First-principles data

Calculations on Ba2YNbO6 (I4/m, No. 87) with r2SCAN + SOC yield a r2SCAN gap with the coupling of 3.60 eV. Experiment gives Ba2YNbO6 (Fm-3m) a band gap of 3.8 eV (powder, diffuse reflectance).
With r2SCAN, we obtain for Mn3ZnC2 (P6_3/mmc, No. 194) a width of hyperbolic range of 0.00 eV and a mean interband ε2 from 800 to 2500 nm of 34.
Calculations on Rb2K3NaF6 (C2/m, No. 12) with r2SCAN yield an electrons per atom (filled shells, Rb 4p) of 6.0, a band centre from the valence band top (filled shells, Rb 4p) of -7.15 eV, an electrons per atom (filled shells, K 3p) of 6.0, a band centre from the valence band top (filled shells, K 3p) of -9.85 eV, an electrons per atom (filled shells, F 2p) of 5.8 and a band centre from the valence band top (filled shells, F 2p) of -0.34 eV.
With r2SCAN+rVV10, we obtain for SrTiSb2 (R-3m, No. 166) a states at Fermi level with spin-orbit coupling of 0.29 per eV per atom.
With r2SCAN, we obtain for Y2NiIrZn (Imm2) a states at the Fermi level of 0.55 per eV per atom.
With r2SCAN, we obtain for LuMo6Se8 (R-3, No. 148) an elastic constant (C15) of 4.6 GPa.
With r2SCAN+rVV10 shifted to the HSE06 gap, we obtain for CsTlI2 (P4/mmm, No. 123) a refractive index at long wavelengths of 2.14, an electronic permittivity of 4.59, a refractive index at 589 nm of 2.25, a birefringence at long wavelengths of 0.011, a birefringence at 589 nm of 0.013 and a Abbe number of 15.
With HSE06, we obtain for BaScTe2F (P4/mmm, No. 123) a calculated band gap of 0.9 eV.